{"formula": "Ga2AlN2Sb", "sg": "P3m1", "xc": "r2SCAN+D3(BJ)", "mean density of states in a window of roughly ±0.4 eV centred on E_F [states/eV per atom]": 0.182}
{"formula": "Sn₄PtSe₁₀", "sg": "P-3m1, No. 164", "xc": "r2SCAN+rVV10", "heat of formation [eV per atom]": -0.44}
{"formula": "InAlO₂", "sg": "P6₃/mmc, No. 194", "xc": "DFT (PBEsol)", "remark": "without LO-TO splitting", "highest Γ-point phonon frequency [cm⁻¹]": 667}
{"formula": "cubic perovskite RbBiO₃", "sg": "Pm-3m, No. 221", "case": "in the unit cell of CsBiO₃", "xc": "DFT (PBEsol)", "mean nearest-neighbor separation [Å]": 2.351, "average Rb-site bond length (12 nearest neighbors) [Å]": 3.070}
{"formula": "CdSn5S6", "sg": "Pm", "case": "-0.75% biaxial strain in the (010) plane", "xc": "rVV10", "theoretical min. direct gap [eV]": 0.801}
{"formula": "Cd₄Se₃S", "sg": "Pm-3m, No. 221", "case": "(001) biaxial strain, ε = -1%", "xc": "rSCAN", "remark": "doubtful", "mean density of states in a window of roughly ±0.2 eV centred on E_F [states/eV per atom]": 0.043}
{"formula": "33R-carborundum", "sg": "R3m, No. 160", "experiment": "SiC (P3m1): volume = 10.34 Å³/atom (diffraction)", "xc": "non-SCC DFTB (tight binding)", "cell volume per atom [Å³ per atom]": 10.5}
{"formula": "La₅Fe₄AuAl₁₅", "sg": "I4mm, No. 107", "xc": "DFT (PBE)", "cell volume per atom [Å³ per atom]": 20.1}
{"formula": "cobalt monogermanide", "sg": "Pm-3m, No. 221", "xc": "SevenNet-0 (machine-learned potential)", "cell volume per atom [Å³ per atom]": 12.4}
{"formula": "NaAsF₄", "sg": "R-3m, No. 166", "case": "in the unit cell of NaSbF₄", "xc": "DFT (r2SCAN)", "theoretical E_g [eV]": 4.05}
{"formula": "Sn2TiS6", "sg": "C2/m", "xc": "rev-vdW-DF2", "average Sn-site bond length (6 nearest neighbors) [Å]": 2.579}
{"formula": "ZnAl₂P₂I₂", "sg": "R3m, No. 160", "case": "at p = 2 GPa", "xc": "DFT (LDA)", "mean density of states in a window of roughly ±0.4 eV centred on E_F [states/eV per atom]": 0.308}
{"formula": "scandium orthotantalate", "sg": "I-4m2, No. 119", "case": "uniaxially strained by +1.5% along [100]", "xc": "DFT (r2SCAN)", "length of lattice vector c [Å]": 10.19, "density [g/cc]": 6.024, "mean nearest-neighbor separation [Å]": 1.994, "minimum first-shell distance around Ta [Å]": 1.962, "maximum first-shell Ta–neighbour separation r_max [Å]": 2.019, "mean lateral strain ε_lat [%]": -0.468}
{"formula": "CoNi6Cu", "sg": "P4/mmm", "case": "+1.6% uniaxial strain along [001], other dimensions held", "xc": "DFT (PBEsol)", "mean nearest-neighbor separation [Å]": 2.455, "minimum first-shell distance around Cu [Å]": 2.456, "maximum first-shell Cu–neighbour separation r_max [Å]": 2.498}
{"formula": "WMo₄As₄P", "sg": "Cm, No. 8", "case": "(001) biaxial strain, ε = +2.4%", "xc": "DFT (PBEsol)", "a-axis lattice constant [Å]": 14.73, "cell length b [Å]": 3.371, "length of lattice vector c [Å]": 6.494, "density [g/cc]": 9.320, "mean nearest-neighbor separation [Å]": 2.497, "minimum first-shell distance around P [Å]": 2.438}
{"formula": "cubic diamond (carbon)", "case": "(001) biaxial strain, ε = -1.5%", "xc": "DFT (LDA)", "strain-induced change in total energy [meV atom⁻¹]": 9.679, "mean biaxial stress (tension positive) [GPa]": -19.23}
{"formula": "HfPtSe₄", "sg": "P2/m, No. 10", "xc": "LAK", "remark": "doubtful: it includes the strain energy of another functional's geometry", "heat of formation [eV per atom]": -0.83}
{"formula": "Ga₃AlN₄", "sg": "P-43m, No. 215", "xc": "RPBE", "cell volume per atom [Å³ per atom]": 12.0}
{"formula": "GeTa₄C₄Sn", "sg": "P3m1, No. 156", "case": "+3.38% [11-20]/[1-100] shear strain", "xc": "DFT (PBEsol)", "mean density of states in a window of roughly ±0.2 eV centred on E_F [states/eV per atom]": 0.319, "strain-induced change in total energy [meV atom⁻¹]": 0.569, "shearing stress [GPa]": 0.298}
{"formula": "K2AgBiI6", "sg": "Fm-3m", "case": "at 2 GPa", "xc": "DFT (PBE)", "a-axis lattice constant [Å]": 11.80, "density [g/cc]": 4.676, "mean nearest-neighbor separation [Å]": 3.155}
{"formula": "WPt", "sg": "P4/mmm, No. 123", "case": "uniaxially strained by -3% along [110]", "xc": "EAM (force field)", "cell volume per atom [Å³ per atom]": 16.7}
{"formula": "hcp iridium", "case": "under biaxial strain of +3% in the (11-20) plane, other dimensions fixed", "xc": "WC", "remark": "doubtful", "mean magnitude of the group velocity on the Fermi surface [10⁵ m/s]": 4.850}
{"formula": "Na₂CuBr₃", "sg": "P-3m1, No. 164", "xc": "PBE+D3(BJ)", "directional harmonic mean hole mass ⟨1/m_h*⟩⁻¹ [m₀]": 2.241}
{"formula": "WMoSe₂Te₂", "sg": "P-6m2, No. 187", "case": "(0001) biaxial strain, ε = +0.75%", "xc": "r2SCAN+D3(BJ)", "directional harmonic mean hole mass ⟨1/m_h*⟩⁻¹ [m₀]": 0.601, "strain-induced change in total energy [meV atom⁻¹]": 1.421, "mean biaxial stress (tension positive) [GPa]": 1.405}
{"formula": "Sc₂Hf₃C₄P", "sg": "R3m, No. 160", "xc": "DFT (LDA)", "mean density of states in a window of roughly ±0.2 eV centred on E_F [states/eV per atom]": 0.264}
{"formula": "CsPt₂S₃", "sg": "R-3m, No. 166", "xc": "PET-OMat-S+D3(BJ) (machine-learned potential)", "heat of formation [eV per atom]": -0.74}
{"formula": "TaNbSe2S2I4", "case": "sheet, +3% uniaxial strain in its plane, at right angles to a shortest lattice vector", "xc": "PET-OMAD-S (machine-learned potential)", "strain-induced change in total energy [meV atom⁻¹]": 3.872, "σ_2D (uniaxial, tensile positive) [N/m]": 0.986}
{"formula": "PdPb₂", "sg": "I4/mcm, No. 140", "case": "at p = 2 GPa", "experiment": "PdPb2 (I4/mcm) at ambient pressure: band gap = 0 eV (a metal, no gap)", "xc": "DFT (PBE)", "theoretical E_g [eV]": 0.00}
{"formula": "Li₂NbBiO₆", "sg": "R-3, No. 148", "case": "(0001) biaxial strain, ε = +2.25%", "xc": "DFT (PBE)", "cell volume per atom [Å³ per atom]": 11.9}
{"formula": "SiGa", "sg": "P6₃/mmc, No. 194", "xc": "LDA+SOC", "remark": "doubtful: it includes the strain energy of another functional's geometry", "energy per atom referenced to the I-4m2 structure [meV atom⁻¹]": 80.71}
{"formula": "FeMn2SO7", "sg": "Cm", "xc": "PBE+U", "a-axis lattice constant [Å]": 6.523, "cell length b [Å]": 8.712, "length of lattice vector c [Å]": 5.039, "β (conventional cell) [°]": 103.7}
{"formula": "HfFeCoNi", "sg": "Pmm2, No. 25", "xc": "DFT (r2SCAN)", "mean density of states in a window of roughly ±0.2 eV centred on E_F [states/eV per atom]": 0.638, "mean magnitude of the group velocity on the Fermi surface [10⁵ m/s]": 2.937, "spin polarisation near the Fermi level [%]": -54.48, "largest single-site spin moment (m_max) [μ_B]": 2.878}